DFT results

Within PBEsol, Nb2O5 [Fdd2] (remark: doubtful) is found to have a volume of 24.1 Å³ per atom. Measurements on Nb2O5 (C2/c) find a volume of 11.91 Å³/atom (diffraction).